Calculated properties

Ge2As2Te5 (P-3m1), -1.5% uniaxial strain along [11-20] / vdW-DF-cx / average volume per atom 26.9 Å³ per atom
trigonal Nb4W3Mo2 (P-3m1) / MACE-MPA-0 (machine-learned potential) / ΔH_f -0.09 eV atom⁻¹
tetragonal Ca4AsTe2Cl (I4/mmm) / DFT-PBEsol / Debye temperature from elastic constants 268.8 K
tetragonal FeCo2AlC (P4/mmm), +2% biaxial strain in the (100) plane, other dimensions held / DFT-HSE06 (remark: doubtful: the reference from which the result counts may be unsound; without LO-TO splitting) / highest phonon wavenumber at q = 0 (without LO–TO splitting) 723 cm^-1
monoclinic LaYMo2N6 (Pm) / DFT-r2SCAN (remark: without LO-TO splitting) / highest phonon wavenumber at q = 0 (without LO–TO splitting) 944 cm^-1
cubic Ba4Ag (Pm-3m) / DFT-HSE06 / lowest zone-centre optic mode frequency (negative when imaginary) 35.66 cm^-1
B11 TiAu, +1.6% uniaxial strain along [001] / PET-OMat-S (machine-learned potential) / lowest zone-centre optic mode frequency (negative when imaginary) 92.09 cm^-1
hexagonal Ta3TiV2N6 (P-6) / DFT-HSE06 / electronic DOS in a window of about ±0.4 eV centered on the Fermi energy 0.128 states/eV per atom
Mn3Co4Zn (R-3m) / DFT-PBEsol / electronic DOS in a window of about ±0.2 eV centered on the Fermi energy 0.785 states/eV per atom / spin polarisation of the electronic states near the Fermi level 74.81 % / G_Hill 99.33 GPa / modulus of elasticity (Hill average) 260.1 GPa / second-order elastic constant C11 405.8 GPa / second-order elastic constant C12 159.9 GPa
tetragonal Hf2AgNi3Al2 (P-4m2) / PET-OMat-S (machine-learned potential) / average volume per atom 15.0 Å³ per atom
rhombohedral Ga4Te2SeS (R3m) / HSE06+D3 / lowest zone-centre optic mode frequency (negative when imaginary) 16.71 cm^-1
trigonal Ga2NAs (P3m1), +0.5% biaxial strain in the (11-20) plane / SevenNet-0 (machine-learned potential) / average volume per atom 17.9 Å³ per atom
tetragonal TiGaAl2 (I4/mmm), on the lattice of ZrGaAl2 / DFT-PBEsol / electronic DOS in a window of about ±0.2 eV centered on the Fermi energy 0.418 states/eV per atom / average Fermi velocity 5.071 10⁵ m/s / ħω_p (directional average) 4.231 eV / free-carrier plasma energy in the ab plane 4.420 eV / c-axis Drude plasma frequency 3.823 eV / directionally averaged resistivity–mean free path product 15.32 10⁻¹⁶ Ω m²
rhombohedral Ga3AlP3Sb (R3m) / DFT-PBEsol / G_Hill 40.88 GPa / modulus of elasticity (Hill average) 103.1 GPa / second-order elastic constant C11 129.2 GPa / second-order elastic constant C12 43.95 GPa / second-order elastic constant C13 36.86 GPa / second-order elastic constant C33 152.2 GPa
monoclinic Fe2CoPt3 (P2/m) / r2SCAN+rVV10 / average volume per atom 13.6 Å³ per atom
MnFeB2 (Amm2), +4.5% biaxial strain in the (001) plane, other dimensions held / HISS / magnetic moment per atom 1.47 μB per atom [measured: unstrained MnFeB2 (alloy, Pnma): saturation moment per atom = 0.6816 μB (magnetometry)]
orthorhombic Zr2Ta2SiGe (Imma), +2% biaxial strain in the (001) plane, other dimensions held / PET-OMAD-S (machine-learned potential) / lowest zone-centre optic mode frequency (negative when imaginary) 51.04 cm^-1
VTa2NbC4 (Cmmm) / r2SCAN+SOC / electronic DOS in a window of about ±0.2 eV centered on the Fermi energy 0.381 states/eV per atom
6H-ZnS (P63mc), at 3 GPa / r2SCANh / computed band-gap energy 3.60 eV [measured: ZnS (6H, P63mc) at ambient pressure: band gap = 3.84 eV]
rhombohedral NiB4 (R-3m), +2% biaxial strain in the (0001) plane / DFT-PBEsol / average volume per atom 7.4 Å³ per atom
orthorhombic MoPt2 (Immm), -1% uniaxial strain along [010] / DFT-HSE06 / electronic DOS in a window of about ±0.2 eV centered on the Fermi energy 0.481 states/eV per atom / average Fermi velocity 6.463 10⁵ m/s / E_strained − E_unstrained 1.314 meV per atom / uniaxial stress (+ tensile, − compressive) -3.036 GPa
tetragonal LiKAl2S4 (I-4) / DFT-r2SCAN (remark: without LO-TO splitting) / highest phonon wavenumber at q = 0 (without LO–TO splitting) 451 cm^-1
tetragonal Na2ZnSiSe4 (I-4) / DFT-HSE06 / computed minimum direct band gap 3.288 eV
anti-CdCl2-type Y2C, +3% shear strain between [11-20] and [1-100] / HISS / lowest zone-centre optic mode frequency (negative when imaginary) 129.3 cm^-1
orthorhombic Cu3PS4 (Pmn21), +1.6% biaxial strain in the (001) plane, other dimensions held / DFT-PBEsol (remark: without LO-TO splitting) / highest phonon wavenumber at q = 0 (without LO–TO splitting) 471 cm^-1 [measured: unstrained Cu3PS4 (Pmn21): highest zone-centre phonon = 539 cm⁻¹ (298 K, A' mode, IR and Raman)]
CsRbK2Cd4As4 (C2/m) / DFT-r2SCAN / K_0 29 GPa
tetragonal SrPt2GaAl (I-4m2) / DFT-PBEsol / electronic DOS in a window of about ±0.2 eV centered on the Fermi energy 0.463 states/eV per atom / G_Hill 27.19 GPa / modulus of elasticity (Hill average) 74.98 GPa / second-order elastic constant C11 125.2 GPa / second-order elastic constant C12 83.60 GPa / second-order elastic constant C13 93.51 GPa
C40 CrSi2 (P6222), -1.5% biaxial strain in the (0001) plane, other dimensions held / DFT (LDA) / E_strained − E_unstrained 8.956 meV per atom / average in-plane stress (tensile positive) -8.676 GPa
hexagonal Ca3BBiO3 (P63/mmc) / DFT-HSE06 / computed minimum direct band gap 2.581 eV
cubic RhPS (P213), on the lattice of RhPSe / MGGAC / computed band-gap energy 1.78 eV
monoclinic InGaAl2As2Sb2 (P2) / DFT (LDA) / highest Γ-point phonon frequency of the simulation cell 341.7 cm^-1
rhombohedral TiP2S6 (R3) / rVV10 / average volume per atom 22.5 Å³ per atom [measured: TiP2S6 (Fdd2): volume = 24.13 Å³/atom (diffraction)]